Calculated properties

Crystal & Space group & System & experiment & Method & Remark & Result \\
\hline
orthorhombic Hf$_2$N$_2$S & Immm & -2.4% uniaxial strain along [010] & - & PBEsol & - & computed E$_g$^dir 2.154 eV \\
rhombohedral CdNi$_2$Ca & R$\bar{3}$m & - & - & PBEsol & - & Debye temperature from elastic constants 267.0 K \\
Mo2Ru & Fd-3m & - & - & HSE06 & - & computed band gap E$_g$ 0.00 eV \\
orthorhombic MoTaAsP & Imm2 & on the lattice of TaNbAsP & - & HSE06 & - & computed band gap E$_g$ 0.00 eV \\
AgCu2SiS4 & I-42m & - & - & rev-vdW-DF2 & doubtful: it includes the strain energy of another functional's geometry & enthalpy of formation -0.48 eV per atom \\
quaternary Heusler GaCoFeCr & - & - & - & r2SCAN & doubtful: the cells may be in different spin or electronic states, so their differences needn't come from the stated change; without LO-TO splitting & highest phonon wavenumber at q = 0 (without LO–TO splitting) 265 cm⁻¹ \\
orthorhombic B$_3$P$_2$N & Cmcm & - & - & LDA & - & volume per atom 12.8 Å³ per atom \\
VWN & Imma & - & - & PBEsol & without LO-TO splitting & highest phonon wavenumber at q = 0 (without LO–TO splitting) 663 cm⁻¹ \\
tetragonal Al$_2$CuNiPt$_2$Ti$_2$ & P$\bar{4}$m2 & at 10 GPa & - & PBEsol & without LO-TO splitting & highest phonon wavenumber at q = 0 (without LO–TO splitting) 363 cm⁻¹ \\
rhombohedral Zr$_3$CN & R32 & - & - & HSE06 & - & density of states within about 0.2 eV of the Fermi energy 0.601 states/eV per atom \\
Al2Ga2SnAs2Se & C2 & - & - & r2SCAN & - & effective mass of electrons 0.10 m_0 \\
α-IrV & Cmmm & -0.5% uniaxial strain along [100] & - & PBEsol+SOC & - & mean magnitude of the group velocity on the Fermi surface 2.607 10⁵ m/s \\
tetragonal NbTl$_2$FrS$_4$ & I$\bar{4}$2m & +1.6% uniaxial strain along [110] & - & r2SCAN & - & unit-cell edge length a 7.788 Å; lattice parameter c 8.617 Å; mass per unit volume 5.423 g/cm3; nearest-neighbor distance averaged over all atoms 2.657 Å; minimum first-shell coordination distance d$_{min}$ of Tl 3.125 Å; longest Tl bond length in the first coordination shell 3.163 Å \\
Ba3SrI4Br4 & Pm & - & - & r2SCAN & - & mass per unit volume 4.968 g/cm3; nearest-neighbor distance averaged over all atoms 3.370 Å; unit-cell edge length a 8.718 Å; length of lattice vector b 5.055 Å; lattice parameter c 10.06 Å; lattice angle β of the conventional cell 90.42 degrees \\
cubic SnPd$_2$Y & Fm$\bar{3}$m & at 5 GPa & SnPd2Y (Fm-3m) at ambient pressure: electron–phonon coupling constant = 0.7 (polycrystal, by McMillan's formula, inverted McMillan formula from Tc and the Debye temperature) & PBEsol & - & lowest optical phonon frequency at Γ (imaginary shown as negative) 79.07 cm⁻¹; EPC constant λ 1.109; electron MFP at room temperature 2.587 nm \\
rhombohedral ScKS$_2$ & R$\bar{3}$m & - & - & PET-OMAD-S (machine-learned potential) & without LO-TO splitting & highest phonon wavenumber at q = 0 (without LO–TO splitting) 333 cm⁻¹ \\